Computed values

formula; symmetry; method; result; lab value
K2Mo2O7; #2; hybrid DFT (HSE06); "calculated lowest direct bandgap 4.78 eV; calculated band gap with SOC 4.78 eV"; -
Ge3SiTe4; #31; hybrid DFT (HSE06); "calculated lowest direct bandgap 0.50 eV; calculated band gap with SOC 0.39 eV"; -
α-Ga4GeO8; -; r2SCANh; "calculated lowest direct bandgap 4.12 eV; calculated band gap with SOC 4.10 eV; crystallographic density D_x 5.70 g cm⁻³; energy relative to competing phases 2 meV atom⁻¹"; -
Y2ScN3; P-3m1; hybrid DFT (HSE06); calculated lowest direct bandgap 1.63 eV; -
CdZn2Te3; #9; hybrid DFT (HSE06); "calculated lowest direct bandgap 1.89 eV; calculated band gap with SOC 1.59 eV; crystallographic density D_x 5.59 g cm⁻³; energy relative to competing phases 6 meV atom⁻¹"; -
Cs2KBi2Br9; P-3m1; hybrid DFT (HSE06); calculated lowest direct bandgap 3.16 eV; -
KMgBO3; #198; hybrid DFT (HSE06); calculated lowest direct bandgap 6.37 eV; -
Tl2TiO3; #62; hybrid DFT (HSE06); "calculated lowest direct bandgap 1.26 eV; calculated band gap with SOC 1.04 eV"; -
Sc2SeS2; #71; hybrid DFT (HSE06); "calculated lowest direct bandgap 2.58 eV; calculated band gap with SOC 2.08 eV"; -
Ba6PtTi5O18; #156; hybrid DFT (HSE06); calculated lowest direct bandgap 3.65 eV; -
HfVO4; #12; hybrid DFT (HSE06); "calculated lowest direct bandgap 3.18 eV; calculated band gap with SOC 3.15 eV"; -
Sr2Ca2As2O; #139; hybrid DFT (HSE06); "calculated lowest direct bandgap 1.77 eV; calculated band gap with SOC 1.66 eV"; -
Ga3SiCN3; #31; hybrid DFT (HSE06); calculated lowest direct bandgap 3.47 eV; -
wurtzite ZnSe; P63mc; hybrid DFT (HSE06); "calculated lowest direct bandgap 2.46 eV; calculated band gap with SOC 2.32 eV"; band gap 2.87 eV (single crystal, 15 K, optical transmission), band gap 2.83 eV (wurtzite, 300 K, direct)
CuZn2GaTe4; #121; hybrid DFT (HSE06); "calculated lowest direct bandgap 1.77 eV; calculated band gap with SOC 1.51 eV"; -
BaV2O6; #21; hybrid DFT (HSE06); "calculated lowest direct bandgap 4.40 eV; calculated band gap with SOC 4.33 eV"; -
Cu2S; P43212; hybrid DFT (HSE06); calculated lowest direct bandgap 1.89 eV; Cu2S (γ): smallest direct gap 1.83 eV (film, 300 K, transmission and reflection)
Cu2CdGeTeSe3; #8; hybrid DFT (HSE06); "calculated lowest direct bandgap 0.76 eV; calculated band gap with SOC 0.64 eV"; -
Rb2RuONBr5; Pnma; hybrid DFT (HSE06); calculated lowest direct bandgap 3.10 eV; -
In2O(PO4); #2; hybrid DFT (HSE06); calculated lowest direct bandgap 3.72 eV; -
InAsTe3; #160; hybrid DFT (HSE06); "calculated lowest direct bandgap 1.11 eV; calculated band gap with SOC 0.24 eV"; -
SrGa4O7; #15; hybrid DFT (HSE06); calculated lowest direct bandgap 4.41 eV; -
Mg5SeS4; #166; hybrid DFT (HSE06); "calculated lowest direct bandgap 3.89 eV; calculated band gap with SOC 2.78 eV; crystallographic density D_x 3.02 g cm⁻³; energy relative to competing phases 12 meV atom⁻¹"; -
Ca3WO6; #14; hybrid DFT (HSE06); "calculated lowest direct bandgap 4.98 eV; crystallographic density D_x 5.17 g cm⁻³; energy relative to competing phases 21 meV atom⁻¹"; -